HSE06@PBE run on Li2TaNbO6 [R3, no. 146], (0001) in-plane biaxial strain of +2.4%, no out-of-plane cell relaxation finished: calculated smallest direct gap = 5.486 eV
PBE run on Sr2SnZrO6 [Pmm2, no. 25] finished: calculated smallest direct gap = 2.396 eV
GW (G₀W₀@PBE) run on 2H-SiC [P63mc], +2% biaxial strain in the (0001) plane, other dimensions held finished: calculated smallest direct gap = 4.719 eV [measured: unstrained SiC (3C, F-43m): smallest direct gap = 6.0 eV (298 K)]
LDA run on InAlO3 [C2/m, no. 12], at the lattice parameters of InGaO3 finished: calculated smallest direct gap = 1.782 eV
PW91 run on w-BN [P63mc], +2% biaxial strain in the (11-20) plane finished: calculated smallest direct gap = 7.975 eV [measured: BN (hexagonal (layered), P63/mmc): smallest direct gap = 6.42 eV (film, 300 K, photocurrent excitation spectroscopy)]
WC run on Cd3F2Br2Cl2 [Fmmm, no. 69] finished: calculated smallest direct gap = 1.974 eV
r2SCAN run on In2GaN3 [P3m1, no. 156], (0001) in-plane biaxial strain of -4.5%, no out-of-plane cell relaxation finished: calculated smallest direct gap = 0.414 eV
HSE06 run on lanthanum orthotantalate [P-4m2, no. 115] finished: calculated smallest direct gap = 4.016 eV
HSE06 run on lanthanum scandium oxide [P3m1, no. 156], at the lattice parameters of LaYO3 finished: calculated smallest direct gap = 5.099 eV [measured: unstrained LaScO3 (Pnma): band gap = 6.0 eV (onset of optical conductivity)]
rVV10 run on WMoO6, 2D sheet, biaxial strain ε∥ = -2% finished: calculated smallest direct gap = 2.014 eV
PBEsol run on Cs2TlBiF6 [Fm-3m] finished: calculated smallest direct gap = 2.694 eV
PBEsol run on GeSi2O6 [C2], -2.4% biaxial strain in the (001) plane, other dimensions held finished: calculated smallest direct gap = 4.882 eV
LDA run on h-ScN [P63/mmc] finished: calculated smallest direct gap = 0.961 eV [measured: ScN (rock-salt, Fm-3m): smallest direct gap = 2.1 eV]
r²SCAN+D3(BJ) run on Sc3Ga2AlN6 [Cm], at 16 GPa finished: calculated smallest direct gap = 2.589 eV
RPBE run on In5AlP5As [P3m1, no. 156], under uniaxial strain of +2.4% in the [1-100] direction finished: calculated smallest direct gap = 0.625 eV
HSE06 run on scandium orthotantalate [I-4m2, no. 119] finished: calculated smallest direct gap = 4.469 eV